{"compound": "delta-GaSe", "space_group": "P63mc", "system": "sheet, 3 layers", "method": "r2SCAN+D3(BJ)", "calculated lowest direct bandgap [eV]": 1.839, "expt.": "GaSe (P63mc): band gap = 3.0 eV (film, 2 layers, 77 K, scanning tunnelling spectroscopy)"}
{"compound": "Sr2ZnPBi (010)", "space_group": "P21/m", "system": "8.9 Å film", "method": "HSE06 hybrid DFT", "calculated lowest direct bandgap [eV]": 1.317}
{"compound": "GaBN2", "space_group": "P3m1", "method": "GLLB-SC", "calculated lowest direct bandgap [eV]": 5.114}
{"compound": "RbClF (110)", "space_group": "I4/mmm", "system": "8.4 Å film", "method": "r2SCAN meta-GGA", "calculated lowest direct bandgap [eV]": 3.501}
{"compound": "Rb2AgAuH6 (100)", "space_group": "I4/mmm", "system": "11.7 Å film", "method": "HISS", "calculated lowest direct bandgap [eV]": 4.030}
{"compound": "K2SrZn2S4", "space_group": "C2/m", "method": "HSE06 hybrid DFT", "calculated lowest direct bandgap [eV]": 3.259}
{"compound": "orthorhombic ZnSnN2 (100)", "space_group": "Pna21", "system": "8.8 Å film", "method": "HSE06 hybrid DFT", "calculated lowest direct bandgap [eV]": 0.870}
{"compound": "WTe2", "space_group": "P-6m2", "method": "HSE06 hybrid DFT", "calculated lowest direct bandgap [eV]": 1.384}
{"compound": "LiN3 (11-20)", "space_group": "R-3m", "system": "8.1 Å film", "method": "HSE06 hybrid DFT", "calculated lowest direct bandgap [eV]": 4.992}
{"compound": "Sr2PbO4-type Cd2SnO4 (110)", "system": "9.7 Å film", "method": "HISS", "calculated lowest direct bandgap [eV]": 2.130}
{"compound": "hexagonal YH3O3 (0001)", "system": "7.0 Å film", "method": "HSE06 hybrid DFT", "calculated lowest direct bandgap [eV]": 5.596}
{"compound": "MgAs2O6 (11-20)", "space_group": "P-31m", "system": "9.6 Å film", "method": "PBEsol+D3(BJ)", "calculated lowest direct bandgap [eV]": 2.311}
{"compound": "Sr3CoC3N3 (0001)", "space_group": "P63/m", "system": "8.0 Å film", "method": "HSE06 hybrid DFT", "calculated lowest direct bandgap [eV]": 0.936}
{"compound": "CsKCd2Sb2", "space_group": "P-3m1", "method": "HISS", "calculated lowest direct bandgap [eV]": 0.992, "reciprocal of the direction-averaged inverse hole effective mass [m_0]": 0.120}
{"compound": "RbAgS3 (001)", "space_group": "C2/c", "system": "14.0 Å film", "method": "HSE06 hybrid DFT", "calculated lowest direct bandgap [eV]": 2.623}
{"compound": "TlFeSe2", "space_group": "C2/m", "system": "(100) surface, 10.3 Å film", "method": "HISS", "remark": "not the ground state; doubtful", "calculated lowest direct bandgap [eV]": 0.726}
{"compound": "Ga2Al2BAs5 (11-20)", "space_group": "R3m", "system": "7.8 Å film", "method": "GGA-PBEsol", "calculated lowest direct bandgap [eV]": 1.066}
{"compound": "ordered MoSe0.5Te1.5", "space_group": "P2/m", "system": "2D slab, 1 layer", "method": "r2SCAN+rVV10", "calculated lowest direct bandgap [eV]": 1.243}
{"compound": "Ba2N2At (010)", "space_group": "C2/c", "system": "8.8 Å film", "method": "HISS", "calculated lowest direct bandgap [eV]": 1.179}
{"compound": "KLiPdCl6", "space_group": "P312", "method": "r2SCAN meta-GGA", "calculated lowest direct bandgap [eV]": 1.783}
{"compound": "KTlSe2", "space_group": "I4/mcm", "method": "HSE12s+SOC", "calculated lowest direct bandgap [eV]": 1.896}
{"compound": "NaSO4 (001)", "space_group": "P-1", "system": "17.3 Å film", "method": "DFT-LDA", "calculated lowest direct bandgap [eV]": 4.167}
{"compound": "Hf3N4 (11-20)", "space_group": "R-3m", "system": "5.1 Å film", "method": "HSE12", "calculated lowest direct bandgap [eV]": 1.742, "expt.": "bulk Hf3N4 (I-43d): band gap = 2.05 eV (soft X-ray absorption and emission spectroscopy)"}
{"compound": "InGaAlAs3 (11-20)", "space_group": "P3m1", "system": "8.2 Å film", "method": "GGA-PBEsol", "calculated lowest direct bandgap [eV]": 1.252}